Q: What does r2SCAN give for hcp Cu?
A: The volume is 11.5 Å³ per atom.
When Cu (Fm-3m) is measured, the volume is 11.81 Å³/atom (diffraction).

Q: What does PBEsol+U give for Al substituting for Co in CdCo2F6 (space group P-31m) (1 in 6) (remark: doubtful: the moment doesn't fit the electron count, so bands are partly filled on this k-mesh)?
A: The net spin moment of the cell is 15.04 μB and the largest spin moment on one atom is 2.835 μB.